First-principles data

Ti3Nb3Al2C4 in P-3m1, +2% biaxial strain in the (0001) plane / GGA-PBEsol / unit-cell edge length a 3.145 Å / cell parameter along the c axis 18.36 Å / D_calc 5.536 g/cm^3 / average nearest-neighbor distance 2.261 Å / shortest center-to-vertex distance in the Ti coordination polyhedron 2.094 Å / longest center-to-vertex distance in the Ti coordination polyhedron 2.202 Å
GeSi5 in P31m / DFT-LDA / calculated bandgap 0.3 eV
LaPbAlSnO6 in No. 216 / r2SCAN meta-GGA / direction-averaged hole mass m_h (harmonic mean) 1.163 m0
ZnHfO3 in No. 161 / GGA-PBE (remark: doubtful) / direction-averaged hole mass m_h (harmonic mean) 2.963 m0
ZrNbN2 in No. 164 / PET-OMat-S (machine-learned potential) / bulk elastic modulus 247 GPa
HfMoCN in P3m1 / MACE-MPA-0 (machine-learned potential) / bulk elastic modulus 249 GPa
layered lithium cobalt oxide, +2% biaxial strain in the (0001) plane / GGA-PBE / unit-cell edge length a 2.905 Å / cell parameter along the c axis 13.84 Å / D_calc 4.820 g/cm^3 / average nearest-neighbor distance 1.995 Å / shortest center-to-vertex distance in the O coordination polyhedron 1.949 Å / longest center-to-vertex distance in the O coordination polyhedron 2.130 Å [experiment: unstrained LiCoO2 (alpha-NaFeO2 type, R-3m): a = 2.816, c = 14.056 Å; unstrained LiCoO2 (α-NaFeO2 type, R-3m): density 5.1 g/cm³ (theoretical (X-ray) density)]
orthorhombic magnesium silicon nitride in No. 33, on the lattice of MnSiN2 / GGA-PBEsol / average nearest-neighbor distance 1.814 Å / ⟨d⟩ from the Mg site to its 4 NNs 2.067 Å
ordered Cd0.5Zn0.5Te in No. 160 / WC / cell volume per atom 31 A^3/atom
Sc3MnBC3 in No. 8 / SevenNet-0 (machine-learned potential) / frequency of the lowest Γ-point optical mode (negative values denote imaginary frequencies) 139.4 1/cm
ordered MnS0.5Te0.5 in No. 11, -0.8% uniaxial strain along [001] / GGA-PBE / magnetic moment 0.0 Bohr magnetons per atom
PbZnTe2 in No. 156 / rev-vdW-DF2 / unit-cell edge length a 4.363 Å / cell parameter along the c axis 8.798 Å / D_calc 6.043 g/cm^3 / average nearest-neighbor distance 2.767 Å
ordered Ge0.5Si0.5O2 in No. 173 / HSE06@PBE / calculated bandgap 6.4 eV
MoSeTe in P63mc, +0.5% biaxial strain in the (0001) plane / GW (G0W0@PBE) / calculated lowest direct bandgap 1.588 eV
ordered ScIn0.5Ga0.5O3 in No. 1, P1 order with 57% unlike pairs / HSE06 hybrid DFT (remark: doubtful: the cells may differ in a second way, such as a distortion that only some of them made, so their differences needn't come from the stated change) / calculated bandgap 4.2 eV
Ba2ZrSnO6 in No. 123 / rigid-ion Morse (force field) / frequency of the lowest Γ-point optical mode (negative values denote imaginary frequencies) 96.55 1/cm
Mg6SeSTe4 in No. 143 / DFT-LDA / direction-averaged hole mass m_h (harmonic mean) 0.472 m0
ordered PbHf0.5Ti0.5O3 in No. 123 / GGA-PBE / cell volume per atom 13 A^3/atom
Hf2Ge in No. 140, +2% biaxial strain in the (001) plane / GGA-PBE / calculated bandgap 0.0 eV [experiment: unstrained Hf2Ge (I4/mcm): band gap 0 eV (metallic, no gap)]
indium monotelluride in No. 187 / DFT-LDA (remark: doubtful: the gap is so narrow that the bands may be crossed or inverted) / calculated bandgap 0.1 eV [experiment: InTe (I4/mcm): band gap 0.22 eV (polycrystal, optical absorption)]
NaAgClI in No. 123 / GGA-PBEsol / formation energy -1.0 eV atom⁻¹
ordered TaSi1.5Ge1.5C in No. 160 / DFT-LDA (remark: doubtful: it includes the strain energy of another functional's geometry) / formation energy 0.3 eV atom⁻¹
ordered Ti0.5Zr0.5C in No. 123 / revPBE / bulk elastic modulus 222 GPa
ordered Sc0.5In0.5N in No. 123, at 3 GPa / GGA-PBE (remark: doubtful) / direction-averaged hole mass m_h (harmonic mean) 0.537 m0